Y2C (R-3m): calculated and measured properties

Lattice constant a. Calculations give 3.562 Å with DFT (PBEsol). Measurements give 3.617 Å (anti-CdCl2 type), 3.616 Å and 3.625 Å (diffraction).

Band gap. Calculations give 0.00 eV with DFT (PBE), 0.00 eV with DFT (r2SCAN), 0.00 eV with LDA (VWN), 0.00 eV with hybrid DFT (HSE06), 0.00 eV with PW91, 0.00 eV with HISS, 0.00 eV with vdW-DF-cx+U, 0.00 eV with MS0, 0.00 eV with DFT (LDA), 0.00 eV with PBEsol+SOC and 0.00 eV with DFT (PBEsol). Experiment gives 0 eV (metallic, no gap).

Lattice constant c. Calculations give 18.27 Å with DFT (PBEsol). Measurements give 17.965 Å and 17.96 Å (CdCl2 type, rhombohedral).

Volume. Calculations give 23.06 Å³/atom with hybrid DFT (HSE06), 23.16 Å³/atom with DFT (r2SCAN), 22.41 Å³/atom with vdW-DF3-opt2, 23.53 Å³/atom with PET-MAD-S 1.6 (machine-learned potential), 23.2 Å³/atom with MS0, 21.65 Å³/atom with DFT (LDA), 22.99 Å³/atom with PW91, 22.9 Å³/atom with PET-OMat-S (machine-learned potential), 22.31 Å³/atom with DFT (PBEsol), 22.24 Å³/atom with PET-OMAD-S (machine-learned potential), 23.02 Å³/atom with DFT (PBE), 23.05 Å³/atom with HISS, 23.71 Å³/atom with CHGNet 0.3.0 (machine-learned potential) and 22.34 Å³/atom with vdW-DF-cx+U. In the lab it is 22.71 Å³/atom (diffraction).

Resistivity at 300 K. Calculations give 59.65 μΩ cm with DFT (r2SCAN) and 49.58 μΩ cm with DFT (PBEsol). Experiment gives 446 μΩ cm (293 K).